Computed values

* GaAl4As2Sb3 (space group I-4m2), Cd substituting for Ga, 1 in 5: r2SCAN unit-cell parameter a 4.238 Å, c 29.94 Å, mean distance between the dopant and its 4 nearest neighbours 2.660 Å, volume change per atom 0.654 %
* Ag<sub>2</sub>ZnSiTe<sub>4</sub> (space group I-4, No. 82): r2SCAN unit-cell parameter a 6.334 Å, c 11.92 Å
* Cr<sub>3</sub>CAs (space group Cmcm, No. 63): PBEsol (remark: not the ground state) unit-cell parameter a 2.908 Å, b lattice parameter 10.13 Å, c 7.399 Å
* ordered LaNiGe<sub>0.5</sub>Si<sub>0.5</sub> (space group P4mm, No. 99), zinc dopant on a silicon site, site fraction 1/4: r2SCAN unit-cell parameter a 4.225 Å, c 6.964 Å, mean distance between the dopant and its 4 nearest neighbours 2.535 Å, volume change per atom 0.851 %
* SrMgSn (space group Pnma, No. 62): r2SCAN unit-cell parameter a 8.203 Å, b lattice parameter 4.898 Å, c 8.823 Å, density 4.321 g/cc, mean nearest-neighbor separation 3.110 Å, minimum interatomic distance 2.954 Å [experimental value: a = 8.18, b = 4.92, c = 8.75 Å (diffraction, on the paper's own axes)]
* In<sub>4</sub>Ga<sub>2</sub>N<sub>3</sub>As<sub>3</sub> (space group P3m1, No. 156), cadmium dopant on an indium site (site 4 of 4), site fraction 1/16: r2SCAN unit-cell parameter a 3.773 Å, c 19.20 Å, mean distance between the dopant and the closest atom 2.183 Å, volume change per atom -0.711 %
* NaSrTa2O6 (space group Cmmm): r2SCAN unit-cell parameter a 7.926 Å, b lattice parameter 7.941 Å, c 4.007 Å
* Ba<sub>3</sub>Al<sub>2</sub>Sn<sub>3</sub> (space group P2<sub>1</sub>/m, No. 11), strontium dopant on a barium site (9-fold site), site fraction 1/12: PBEsol unit-cell parameter a 4.810 Å, b lattice parameter 16.18 Å, c 6.825 Å, mean distance between the dopant and its 9 nearest neighbours 3.501 Å, volume change per atom -0.663 %
* Mg<sub>2</sub>Ag<sub>4</sub>Ga<sub>2</sub>OF<sub>13</sub> (space group Pm, No. 6), pair in the middle configuration: r2SCAN unit-cell parameter a 7.566 Å, b lattice parameter 7.232 Å, c 10.13 Å, minimum distance between the two oxygen atoms 2.878 Å
* MgVO<sub>3</sub> (space group Cmcm, No. 63), titanium dopant on a vanadium site, site fraction 1/6: r2SCAN unit-cell parameter a 5.268 Å, b lattice parameter 10.11 Å, c 5.234 Å, mean distance between the dopant and the closest atom 1.700 Å, volume change per atom 0.492 %
* Ag<sub>3</sub>SF<sub>2</sub> (space group C2/m, No. 12), bromine dopant on a sulfur site, site fraction 1/5: PBEsol unit-cell parameter a 6.159 Å, b lattice parameter 10.39 Å, c 3.580 Å, mean distance between the dopant and its 6 nearest neighbours 2.766 Å, volume change per atom 0.058 %
* BaAg<sub>2</sub>SnS<sub>2</sub>Se<sub>2</sub> (space group C2, No. 5): HSE06 unit-cell parameter a 10.89 Å, b lattice parameter 7.439 Å, c 7.000 Å, density 5.285 g/cc, mean nearest-neighbor separation 2.573 Å, conventional unit cell angle β 129.7 degrees
* Na<sub>2</sub>LaSbTe<sub>4</sub> (space group P2/m, No. 10): r2SCAN unit-cell parameter a 7.883 Å, b lattice parameter 4.526 Å, c 7.917 Å
* TiV (space group P4/nmm): r2SCAN unit-cell parameter a 3.062 Å, c 6.509 Å, density 5.376 g/cc, mean nearest-neighbor separation 2.619 Å, minimum interatomic distance 2.496 Å
* SrCaO2 (space group P4/mmm): r2SCAN unit-cell parameter a 3.534 Å, c 4.993 Å
* ordered W<sub>0.75</sub>Mo<sub>0.25</sub>Si<sub>2</sub> (space group Cmmm, No. 65), germanium dopant on a silicon site (next to 1 Mo, 5 Si and 4 W), 6.25% Ge-doped: r2SCAN unit-cell parameter a 6.441 Å, b lattice parameter 15.66 Å, c 3.219 Å, mean distance between the dopant and its 10 nearest neighbours 2.645 Å, volume change per atom 0.762 %
* NiZrP<sub>2</sub> (space group P4/nmm, No. 129): r2SCAN unit-cell parameter a 3.595 Å, c 8.946 Å, density 6.085 g/cc, mean nearest-neighbor separation 2.449 Å, minimum interatomic distance 2.258 Å
* Pb<sub>4</sub>SnSe<sub>5</sub> (space group C2/m, No. 12): r2SCAN unit-cell parameter a 7.529 Å, b lattice parameter 4.347 Å, c 17.93 Å
* ordered Sn<sub>0.5</sub>Ge<sub>0.5</sub>Te (space group Cm, No. 8), antimony dopant on a tin site (site 3 of 4), site fraction 1/12: r2SCAN unit-cell parameter a 7.917 Å, b lattice parameter 4.337 Å, c 28.40 Å, mean distance between the dopant and its 6 nearest neighbours 3.166 Å, volume change per atom -0.336 %
* Ba2LaIrO6 (space group R-3), F substituting for O, 1 in 18: r2SCAN unit-cell parameter a 6.073 Å, c 14.88 Å, mean distance between the dopant and the closest atom 2.132 Å, volume change per atom 0.693 %
* ordered Mg<sub>0.4</sub>Cd<sub>0.6</sub>S<sub>0.2</sub>Te<sub>0.8</sub> (space group Imm2, No. 44): r2SCAN unit-cell parameter a 4.516 Å, b lattice parameter 22.60 Å, c 6.312 Å, density 4.785 g/cc, mean nearest-neighbor separation 2.682 Å, mean shortest distance from Mg to any other atom 2.453 Å
* NaYTl<sub>2</sub>Cl<sub>6</sub> (space group R-3, No. 148): HSE06 unit-cell parameter a 7.599 Å, c 18.16 Å
* TaW<sub>3</sub>Mo<sub>4</sub> (space group Pmmm, No. 47): r2SCAN unit-cell parameter a 3.174 Å, b lattice parameter 4.489 Å, c 8.969 Å
* Zn<sub>3</sub>SSe<sub>2</sub> (space group Cc, No. 9), iodine dopant on a sulfur site, site fraction 1/6: r2SCAN unit-cell parameter a 6.924 Å, b lattice parameter 12.00 Å, c 6.898 Å, mean distance between the dopant and its 4 nearest neighbours 2.794 Å, volume change per atom 4.084 %